DFT results

wurtzite InN [P63mc], +2.4% biaxial strain in the (0001) plane, other dimensions held | SCAN | energy relative to the unstrained cell 15.80 meV/atom | mean in-plane stress, positive in tension 7.555 GPa
rhombohedral Al5In2P7 [R3m, no. 160] | PET-OMAD-S (machine-learned potential) | shear modulus (Hill average) 36.87 GPa | Young's modulus (Hill average) 95.36 GPa | elastic constant C11 133.1 GPa | elastic constant C12 52.44 GPa | elastic constant C13 43.53 GPa | elastic constant C33 146.8 GPa
orthorhombic MnCs2S2 [Ibam, no. 72] | r2SCAN (remark: not the ground state) | volume 33 Å³ per atom [experiment: volume = 33.54 Å³/atom (diffraction)]
wurtzite GaAs | PBE | theoretical band gap 0.4 eV [experiment: GaAs (F-43m): band gap = 1.43 eV (bulk)]
rhombohedral AuNaBr2 [R-3m, no. 166] | PBEsol | theoretical smallest direct gap 0.818 eV
tetragonal Cu2CaSi2 [I4/mmm, no. 139] | PET-OMAD-S (machine-learned potential) | volume 16 Å³ per atom [experiment: volume = 16.32 Å³/atom (diffraction)]
cubic AlFe3 [Fm-3m, no. 225], under an applied pressure of 12 GPa | PBEsol (remark: doubtful) | density of states within about 0.2 eV of the Fermi level 0.851 states/eV per atom | spin polarisation near the Fermi level -20.83 %
trigonal SnZrS3Se [P3m1, no. 156], -0.75% uniaxial deformation along [1-100] | vdW-DF | hole mass (harmonic mean over directions) 0.308 m_e
Cd2STe [P-4m2] | PET-MAD-S 1.6 (machine-learned potential) | volume 30 Å³ per atom
Ni6In2BiSb [Pmm2], +1% biaxial strain in the (100) plane, other dimensions held | r2SCAN | mean distance to the nearest neighbour 2.519 Å | shortest distance from Sb to its first shell of neighbours 2.392 Å | longest distance from Sb to its first shell of neighbours 2.731 Å
orthorhombic ordered Ga0.2Al0.8P [Imm2, no. 44], -0.5% uniaxial deformation along [010] | PBE+D3(BJ) (remark: doubtful) | mean electron mass 0.33 electron masses
trigonal Si3C [P3m1, no. 156], under an applied pressure of 4.5 GPa | PBEsol | change in volume -4.561 %